Simulation summary

Calculations on cubic molybdenum monocarbide (Fm-3m) with PET-OMat-S (machine-learned potential) (remark: without LO-TO splitting) yield a highest Γ-point phonon frequency of 359 cm^-1.
With PET-OMat-S (machine-learned potential), we obtain for hexagonal HfWO2 (P-6) a wavenumber of the lowest-lying optical phonon at the Brillouin zone centre (negative if imaginary) of -150.5 cm^-1.
Calculations on tetragonal Ce3HfO8 (P4/mmm) with PBE yield a formation energy per atom of -3.37 eV/atom.
Calculations on cubic Fe5Pt3 (Im-3m) (constrained to the Fe5Co3 lattice) with PBEsol yield an average DOS within approximately ±0.2 eV of the Fermi level of 1.269 states/eV per atom, a DOS spin polarization near E_F of -60.97 % and a maximum local spin moment of 2.606 μB.
Calculations on trigonal SiSe2 (silicon diselenide) (P3121) (under biaxial strain of -1% in the (0001) plane) with PET-OMat-S+D3(BJ) (machine-learned potential) (remark: without LO-TO splitting) yield a highest Γ-point phonon frequency of 433 cm^-1. As measured, unstrained SiSe2 (bulk chain structure of edge-sharing tetrahedra, Ibam) has a highest zone-centre phonon of 515 cm⁻¹ (Raman).
Calculations on tetragonal Sr2AlTaO6 (strontium aluminum tantalate) (I4/m) with HSE06@PBE yield a calculated lowest direct bandgap of 5.519 eV.
With PBE, we obtain for BiFeO3 (R3c) (no spin) an average DOS within approximately ±0.2 eV of the Fermi level of 1.006 states/eV per atom.
Calculations on Ta2PbS6 (C2/m) with PBE (remark: doubtful: it includes the strain energy of another functional's geometry) yield a formation energy per atom of -0.78 eV/atom.
Calculations on tetragonal CdCo3O4 (P-4m2) with PBE (remark: not the ground state) yield a calculated density of 5.754 g/cm3, a mean NN distance of 1.994 Å, a unit-cell edge length a of 3.332 Å, a lattice parameter c of 9.180 Å and an avg. NN distance at the Co site (4 neighbors) of 1.960 Å.
Calculations on ScIn3O6 (R3) (-1.5% biaxial strain in the (0001) plane) with PBEsol yield a V/N of 12.3 A^3/atom.
Calculations on orthorhombic TaCoAl (Cmmm) with MACE-MPA-0 (machine-learned potential) yield a formation energy per atom of -0.20 eV/atom.
Calculations on a sheet of Sb2SeTe2 (+1.2% biaxial strain in its plane) with PBEsol (remark: doubtful) yield an ionisation energy of 5.02 eV.
With LDA, we obtain for Pb2MgSe2Te (P-3m1) (+0.8% uniaxial strain along [0001]) a CBM effective mass of 0.20 m_0.
Calculations on zinc blende nickel oxide with PBE yield an average DOS within approximately ±0.2 eV of the Fermi level of 0.901 states/eV per atom, an average Fermi velocity of 2.458 10⁵ m/s, a DOS spin polarization near E_F of -51.05 % and a maximum local spin moment of 1.436 μB. Experiment gives NiO (Fm-3m) an ordered moment of 1.93 μB (for Ni).
With PBE, we obtain for HfZr4O10 (R-3m) (at 9 GPa) a unit-cell edge length a of 3.571 Å, a lattice parameter c of 43.73 Å, a calculated density of 7.256 g/cm3, a mean NN distance of 2.182 Å, a smallest first-neighbour distance of hafnium of 2.162 Å and a longest Hf–neighbour distance in the first coordination sphere of 2.180 Å.
With PBEsol, we obtain for monoclinic ordered KSn0.5Ge0.5Cl3 (Pm) (remark: doubtful) an orientationally averaged effective hole mass (harmonic average) of 0.740 m_0.
With r2SCAN, we obtain for hexagonal Co3NiCu3Zn (P-6m2) (pressurized to 4 GPa) an average DOS within approximately ±0.2 eV of the Fermi level of 0.651 states/eV per atom, a DOS spin polarization near E_F of -50.41 % and a maximum local spin moment of 1.777 μB.
With PBEsol, we obtain for TaNbN2 (C2/m) (-3% biaxial strain in the (001) plane) a calculated bandgap of 0.00 eV.
Calculations on TaNbO5 (Pm) (-1% biaxial strain in the (010) plane) with LDA (remark: doubtful) yield an orientationally averaged effective hole mass (harmonic average) of 2.052 m_0.
With PBE, we obtain for tetragonal W2MoO9 (P4/mmm) (pressurized to 7.5 GPa) a change in cell volume of -3.072 %.
With PBE, we obtain for orthorhombic LuTaO4 (lutetium tantalate) (Cmmm) (constrained to the ScTaO4 lattice) a calculated lowest direct bandgap of 2.846 eV.
With r2SCAN, we obtain for wurtzite gallium arsenide (under biaxial strain of +1.2% in the (0001) plane) (remark: without LO-TO splitting) a highest Γ-point phonon frequency of 261 cm^-1. In the lab, GaAs (P63mc) shows a highest zone-centre phonon of 267 cm⁻¹ (nanostructure, Raman scattering at room temperature).
Calculations on tetragonal WTeMo2O12 (I4mm) with SevenNet-l3i5 (machine-learned potential) yield a V/N of 14.3 A^3/atom.
With LDA+U, we obtain for orthorhombic Na2FeO3 (Cmc21) (under biaxial strain of -0.5% in the (001) plane) (remark: doubtful) an orientationally averaged effective hole mass (harmonic average) of 2.484 m_0.